Simulation summary

Mg4BC (P-3m1), P-3m1 order with 0% unlike pairs by r2SCAN meta-GGA -> atomic volume 15 Å³/atom
tetragonal HfO2, -0.8% uniaxial strain along [110] by PET-OMat-S (machine-learned potential) -> atomic volume 11 Å³/atom; vs experimental value: unstrained HfO2 (P21/c): volume = 11.53 Å³/atom (diffraction)
Pt4GeSe5 (R-3m) by r2SCAN meta-GGA -> atomic volume 19 Å³/atom
Eu2Zn7Al (P-4m2, no. 115), +1% uniaxial strain along [110] by DFT (PBEsol) -> atomic volume 19 Å³/atom
CsRbSnF6 (P312, no. 149) by r2SCAN meta-GGA -> atomic volume 23 Å³/atom
Zn2P2O7 (P2_1/c, no. 14) by r2SCAN meta-GGA -> atomic volume 11 Å³/atom; vs experimental value: Zn2P2O7 (C2/c): volume = 11.02 Å³/atom (350 K, diffraction)
ZrSe2 (R-3m, no. 166) by r2SCAN+D3(BJ) -> atomic volume 26 Å³/atom
Zr2Pd2InP (I-42d, no. 122) by r2SCAN meta-GGA -> atomic volume 20 Å³/atom
CaPd4In2Sn (R-3m, no. 166) by PET-OMat-S (machine-learned potential) -> atomic volume 19 Å³/atom
Cs5AuO2Te (P4/mmm, no. 123), +0.75% uniaxial strain along [001] by SevenNet-l3i5 (machine-learned potential) -> atomic volume 41 Å³/atom
epsilon-FeSi by r2SCAN meta-GGA -> atomic volume 11 Å³/atom
Pb2TiTaO6 (P4/mmm) by DFT (PBEsol) -> atomic volume 13 Å³/atom
NiIr2Ge2 (P4/mbm), at 5 GPa by r2SCAN meta-GGA -> atomic volume 14 Å³/atom
YSc5AlN7 (R3m) by r2SCAN meta-GGA -> atomic volume 11 Å³/atom
Sc2FeGa4Sn2 (I4/mmm), +1.5% biaxial strain in the (001) plane by r2SCAN meta-GGA -> atomic volume 19 Å³/atom
Sr2Nb2O7 (Cmc21) by DFT (PBEsol) -> atomic volume 14 Å³/atom; vs experimental value: volume = 13.58 Å³/atom (diffraction)
PtHgF6 (R-3), -0.8% uniaxial strain along [0001] by HSE06 hybrid DFT -> atomic volume 15 Å³/atom
ZrCr2B4 (Immm, no. 71) by MACE-MPA-0 (machine-learned potential) -> atomic volume 9 Å³/atom
TaMoN (P4/nmm) by DFT (PBEsol) -> atomic volume 12 Å³/atom; vs experimental value: volume = 12.34 Å³/atom (diffraction)
Pd8Sn2Bi (C2/m), +1.6% uniaxial strain along [100] by HISS -> atomic volume 17 Å³/atom
Cs6BiSbS6 (R3m, no. 160) by DFT-LDA -> atomic volume 34 Å³/atom
KMg4As3 (P4/mmm) by optPBE-vdW -> atomic volume 26 Å³/atom
K2CaI4 (I4/mmm) by PET-MAD-S 1.6+D3(BJ) (machine-learned potential) -> atomic volume 46 Å³/atom
Fe9Al2Si (P-3m1, no. 164) by DFT (PBEsol) -> atomic volume 11 Å³/atom
La2NiO4 (I4/mmm), +3% uniaxial strain along [001] by r2SCAN meta-GGA (remark: not the ground state) -> atomic volume 14 Å³/atom; vs experimental value: unstrained La2NiO4 (I4/mmm): volume = 13.52 Å³/atom (diffraction)
Y4PtGa3 (Imm2, no. 44), at 2 GPa by DFT (PBEsol) -> atomic volume 22 Å³/atom
ScInPbBr6 (P312, no. 149) by DFT (PBEsol) -> atomic volume 35 Å³/atom
GeSe3 (P2_1/m, no. 11) by rev-vdW-DF2 -> atomic volume 25 Å³/atom
ZrSn2PtSe8 (P2/m) by PET-OMat-S+D3(BJ) (machine-learned potential) -> atomic volume 24 Å³/atom
tetradymite-type Sb2SeTe2 (R-3m) by rVV10 -> atomic volume 32 Å³/atom; vs experimental value: volume = 30.32 Å³/atom (302 K, diffraction)
Pb2SeS3 (Pmc21) by HSE06 hybrid DFT -> atomic volume 25 Å³/atom
rock salt ZnS (Fm-3m, no. 225) by BEEF-vdW -> atomic volume 17 Å³/atom; vs experimental value: ZnS (8-layer polytype, P63mc): volume = 19.71 Å³/atom (diffraction)